Computed values

compound, symmetry, system, functional, result, lab value
TaW5Mo4 intermetallic, P4/mmm, "(1 1 0) surface plane, d_slab = 6.7 Å", HSE06 hybrid DFT, calculated E_gap 0.00 eV, -
Mg3Y2Au4 intermetallic, P-3m1, "(10-10) surface plane, d_slab = 4.1 Å", PET-OMAD-S (machine-learned potential), surface energy σ 1.09 J m⁻², -
yttrium hexaboride (YB6), Pm-3m, "Ir(Y) center, 1 out of 4", DFT (PBEsol), cell length a 4.104 Å; avg. dopant–NN distance (24 neighbors) 3.038 Å; ΔV_atom/V_atom 1.980 %, -
SrAl2O4, P63, "P substituting for O (site 2 of 4), 1 in 24", DFT (PBEsol), calculated largest Eg near the Fermi energy 2.002 eV; calculated E_gap (HOMO-LUMO) 0.853 eV, undoped SrAl2O4 (P21): optical gap = 6.5 eV (onset of fundamental absorption in VUV spectra)